DFT results

At the r2SCAN level, a tetragonal MgLaSn(100) slab (P4/nmm, No. 129) (13.8 Å thick film) shows a surface energy σ of 0.96 J m-2. According to HSE06, orthorhombic Pd3CuAu4 (Cmmm, No. 65) has a DOS within ~0.4 eV of E_F of 0.272 states/eV per atom. At the HSE06 level, indium replacing mercury in tetragonal Na2HgSnSe4 (I-4, No. 82) (1 out of 4) shows a substitution energy of 0.07 eV. According to mBEEF, tr6-CaSi2 (remark: doubtful: it includes the strain energy of another functional's geometry) has a formation energy of -0.38 eV atom⁻¹. Experimentally, it has a formation enthalpy of -113.4 kJ/mol (6-layer polytype, powder, 298 K, Knudsen effusion mass spectrometry and microbalance).